Computed values

According to r2SCAN+D3, hexagonal gallium(II) sulfide has a volume of 21.6 A^3/atom. Experimentally, it has a volume of 21.57 Å³/atom (diffraction).
According to MS2, calcite calcium carbonate in #167 has a volume of 12.3 A^3/atom. When it is measured, the volume is 12.27 Å³/atom (diffraction).